* AgScTe2 (space group P3m1): r²SCAN+rVV10 cell volume per atom 29 A^3/atom
* Rb2PbMgBr6 (space group C2/m): r²SCAN+rVV10 net magnetization 0.0 μB per atom
* AgYS2 (space group I4_1md): r²SCAN cell volume per atom 22 A^3/atom
* ordered MgTe0.5S0.5 (space group I-42d): HSEsol net magnetization 0.0 μB per atom
* RbCaSb (space group P4/nmm): HSE calculated bandgap 2.1 eV
* Hg2As3Cl (space group C2/c), start: r²SCAN: G0W0 from r²SCAN smallest direct quasiparticle gap from G0W0 on top of r2SCAN 2.00 eV, energy difference between the lowest direct and fundamental quasiparticle gaps (G₀W₀, r²SCAN starting point) 0.35 eV
* TiRuOsGe (space group P4/nmm): r²SCAN net magnetization 0.0 μB per atom
* WFeSi (space group Cmcm), without spin polarization: r²SCAN shear elastic modulus 152 GPa, Young's modulus E 392 GPa
* Tl2PtS2 (space group Immm): r²SCAN+rVV10 shear elastic modulus 9 GPa, Young's modulus E 25 GPa
* KCrS2 (potassium chromium disulfide) (space group Fd-3m): r²SCAN maximum local moment m_max 2.95 μ_B, saturation magnetisation μ_0M_s 0.43 T [observed: KCrS2 (R-3m): ordered moment 3.04 μB (for Cr, powder neutron diffraction)]
* NbReSi4 (space group P4/mmm): r²SCAN heat of formation -0.4 eV atom⁻¹
* Cs2BeMn2Se4 (space group P42/mcm): r²SCAN+rVV10 cell volume per atom 28 A^3/atom
* VIrAs (space group Pnma): r²SCAN linear response, Monte Carlo linear-response Néel temperature T_N 613 K
* CaYb4O5 (space group I4/m), without spin polarization: r²SCAN cell volume per atom 14 A^3/atom
* La2Al3I12Br3 (space group R32): r²SCAN net magnetization 0.0 μB per atom
* KNiAsO4 (space group R-3): r²SCAN+U heat of formation -1.7 eV atom⁻¹
* Ca3Ti2N6 (space group C2/m): r²SCAN net magnetization 0.0 μB per atom
* Li2SnSe3 (space group P-31m): r²SCAN+rVV10 cell volume per atom 21 A^3/atom [observed: Li2SnSe3 (Cc): volume 25.08 Å³/atom (173 K, diffraction)]
* K2Li3AlSe4 (space group C222): GGA-PBE net magnetization 0.0 μB per atom
* LiAuCl2 (space group P6_222): HSE calculated bandgap 3.2 eV
* K2BiAuO4 (space group C2/m): r²SCAN ρ_calc 6.52 g/cc, ΔE vs. competing phases 106 meV/atom, E_coh per atom 3.44 eV atom⁻¹
* CsLiHg2Br6 (space group C2/m): r²SCAN+rVV10 cell volume per atom 30 A^3/atom
* RbBr3 (rubidium tribromide) (space group P4/mmm): HSE calculated lowest direct bandgap 2.37 eV
* B3AsO6 (space group C2): GGA-PBE calculated lowest direct bandgap 4.92 eV
* Sr3Co2N3 (space group I4/mmm): r²SCAN calculated bandgap 0.0 eV
* Cs3CoS3 (space group Cmcm): r²SCAN cell volume per atom 38 A^3/atom
* Mg2ThTe4 (space group I422): HSE calculated bandgap 1.1 eV
* MnTcCl5 (space group C2/m): r²SCAN+U+rVV10 maximum local moment m_max 4.43 μ_B, saturation magnetisation μ_0M_s 0.00 T, magnetic energy difference ΔE = E_other − E_FM (lowest-energy other order) -21 meV per magnetic atom
* RbYS2 (space group P4/nmm): r²SCAN+rVV10 ρ_calc 3.68 g/cc, ΔE vs. competing phases 275 meV/atom, E_coh per atom 4.74 eV atom⁻¹
* Cs2Si2O3S2 (space group Cmc2_1): an optimally tuned hybrid (PBE-based) tuned fraction of short-range exact exchange 40.7 %, spread of the Wannier function used for tuning 2.57 Å²
* NaAgS (space group C2/m): HSE calculated bandgap 1.5 eV
* CaReO3 (space group Cmcm): r²SCAN cell volume per atom 14 A^3/atom